crystal; space group; experimental value; theory; remark; result
hexagonal WC; P6_3mc; WC (P-6m2): volume = 10.38 Å³/atom (300 K, diffraction); DFT (PBE); -; mean atomic volume 12.7 Å3/atom
hexagonal WTaS4; P-6m2; -; r2SCAN meta-GGA; -; DOS within ~0.2 eV of EF 0.373 states/eV per atom
L12 Al3Y; -; -; DFT-LDA; doubtful; average electron speed at the Fermi level 7.584 10⁵ m/s
trigonal YLa; P3m1; -; r2SCAN meta-GGA; -; DOS within ~0.2 eV of EF 1.494 states/eV per atom